Calculated properties

- orthorhombic PdAuSn$_{8}$ (space group No. 21): PET-OMat-S (machine-learned potential) compression modulus 50 GPa
- rock-salt cadmium telluride: r2SCAN meta-GGA compression modulus 54 GPa; vs experimental value: bulk modulus 68.7 GPa (6-coordinate, high-pressure phase)
- rhombohedral SrCdF$_{4}$ (space group No. 166): PET-MAD-S 1.6 (machine-learned potential) compression modulus 91 GPa
- PbMgSSe (space group P4/mmm): SevenNet-l3i5 (machine-learned potential) compression modulus 58 GPa
- rhombohedral ordered Cd$_{0.6}$Mg$_{0.4}$S$_{0.8}$Se$_{0.2}$ (space group No. 160): PET-OMat-S (machine-learned potential) compression modulus 52 GPa
- trigonal ordered CsHf$_{0.5}$Zr$_{0.5}$Br$_{3}$ (space group No. 164): PET-OMat-S (machine-learned potential) compression modulus 15 GPa
- tetragonal Ta$_{5}$Co$_{11}$ (space group No. 99): EAM (force field) compression modulus 227 GPa
- cubic tetracobalt nitride (space group No. 221): PET-OMat-S (machine-learned potential) compression modulus 213 GPa
- MnFe5Ni6 (space group P4/mmm): MACE-MPA-0 (machine-learned potential) compression modulus 161 GPa
- cubic TiWMoAl (space group No. 216): PET-OMat-S (machine-learned potential) compression modulus 190 GPa
- simple cubic antimony: SevenNet-0 (machine-learned potential) compression modulus 46 GPa; vs experimental value: Sb (R-3m): bulk modulus 39.7 GPa
- tetragonal CoRhAl$_{2}$ (space group No. 123): DFT (PBE) compression modulus 185 GPa
- hexagonal CaCdAsBr (space group No. 187): DFT (PBEsol) compression modulus 39 GPa
- trigonal ZnSiCS (space group No. 156): DFT (PBEsol) compression modulus 137 GPa
- rhombohedral ordered Ga$_{0.5}$Al$_{1.5}$S$_{3}$ (space group No. 148): SevenNet-l3i5 (machine-learned potential) compression modulus 70 GPa
- hcp Al (space group P63/mmc): PET-MAD-S 1.6 (machine-learned potential) compression modulus 86 GPa; vs experimental value: Al (Fm-3m): bulk modulus 72.2 GPa (isothermal)
- monoclinic SnZnS$_{2}$ (space group No. 6): DFT-LDA compression modulus 32 GPa
- orthorhombic Rb$_{2}$TiCl$_{4}$Br$_{2}$ (space group No. 44): PET-OMAD-S (machine-learned potential) compression modulus 13 GPa
- tetragonal ordered Mg$_{0.5}$Cd$_{0.25}$Zn$_{0.25}$O (space group No. 139): MACE-MPA-0 (machine-learned potential) compression modulus 144 GPa
- trigonal GeSc$_{4}$Te$_{7}$ (space group No. 164): DFT-LDA compression modulus 36 GPa
- orthorhombic ordered CrP$_{0.5}$As$_{0.5}$ (space group No. 31): MACE-MPA-0 (machine-learned potential) compression modulus 129 GPa
- Li2HfMoO4 (space group P-6m2): SevenNet-l3i5 (machine-learned potential) compression modulus 111 GPa
- trigonal CuRhAl (space group No. 156): MACE-MPA-0 (machine-learned potential) compression modulus 137 GPa
- β-mercuric sulfide, same cell size and shape as CdS: BLYP compression modulus 52 GPa; vs experimental value: unstrained HgS (cinnabar, P3121): bulk modulus 19.4 GPa (powder, compressibility data)
- monoclinic ZrSnS$_{4}$ (space group No. 10): DFT-LDA compression modulus 45 GPa
- monoclinic AuFeTe$_{2}$ (space group No. 8): SevenNet-0 (machine-learned potential) (remark: doubtful) compression modulus 42 GPa
- Li7TaAs4 (space group C2/c): PET-OMat-S+D3(BJ) (machine-learned potential) compression modulus 44 GPa
- LiAs (space group P4/mmm): PET-MAD-S 1.6 (machine-learned potential) compression modulus 55 GPa
- orthorhombic Hf$_{3}$NbSi$_{8}$ (space group No. 21): PET-OMat-S (machine-learned potential) compression modulus 143 GPa
- cubic ordered In$_{0.75}$Ga$_{0.25}$N (space group No. 215): DFT (PBEsol) compression modulus 145 GPa
- tetragonal NaMgP (space group No. 129): r2SCAN meta-GGA compression modulus 41 GPa
- cubic TaCu (space group No. 221): PET-OMat-S (machine-learned potential) compression modulus 185 GPa